DFT results

DFT-PBEsol predicts that HgZnSSe in R3m (remark: doubtful: the gap is so narrow that the bands may be inverted) has a harmonic average of the effective mass of holes over crystal directions of 0.079 m0.
rSCAN predicts that a bismuth dopant on a titanium site (site 2 of 2) in N3 Nb1 Ta1 Ti1 in P-6m2 (16.7% Bi) has an electronic density of states near the Fermi level (within about 0.4 eV) of 0.341 states/eV per atom.
DFT-PBE predicts that a neutral interstitial hydrogen atom in α-zinc phosphide in P42/nmc (40-atom cell, P-rich) has a defect formation energy of 1.11 eV.
DFT (LDA) predicts that a two-dimensional structure of Bi1 Sb1 Sn1 Te4 in R3m (2 layers) has a calculated smallest valence-to-conduction band gap at the same k-point of 0.453 eV.
DFT-PBE gives In1 Mn1 Ni2 in Fm-3m a unit-cell parameter a of 6.061 Å. In the lab, it shows a = 6.069 Å (cubic L2_1 austenite, powder, 300 K, XRD).
DFT (LDA) gives Ge7 Sn1 in P-43m a B_0 of 67 GPa.
DFT-PBEsol predicts that a germanium dopant on an aluminum site in Al2 Li1 Rh1 in Fm-3m (1 in 16) (remark: doubtful) has a substitutional energy of 0.44 eV.
DFT-PBEsol gives Cl1 F1 Sr1 (11-20) in P63/mmc (8.2 Å film) an EA of 1.48 eV.
revPBE predicts that the (010) surface of InGaAlAs3 in Cm (4.1 Å film) has an ionization potential (IP) of 5.14 eV.
DFT-PBE gives a tin dopant on a phosphorus site (site 1 of 3) in As1 Ga4 P3 in R3m (1 in 12) (remark: doubtful: it includes the strain energy of another functional's geometry) a substitutional energy of 1.96 eV.
DFT (LDA) gives a two-dimensional structure of alpha-magnesium chloride in R-3m (3 layers) an EA of 2.82 eV.
DFT (LDA) gives Ge1 N4 Si2 in Pm (remark: doubtful: it includes the strain energy of another functional's geometry) a formation energy per atom of -1.02 eV atom⁻¹.
DFT-PBEsol gives Ca1 Li4 O14 Pb1 Ta4 in Cmmm a calculated bandgap energy of 2.09 eV.
DFT-r2SCAN gives Y substituting for Ba in Ba3Ac in P63/mmc (1 in 18) a cell length c of 6.936 Å, an average distance from the impurity site to the 12 nearest atoms of 4.157 Å and a volumetric strain based on volume per atom of -3.040 %.
DFT-PBE predicts that O8 Si1 Sn2 Ti1 in P3m1 (remark: doubtful: it includes the strain energy of another functional's geometry) has a formation energy per atom of -1.88 eV atom⁻¹.
DFT-PBE gives cobalt arsenide (010) in Pnma (3.5 Å film) a surface formation energy of 0.60 J/m2.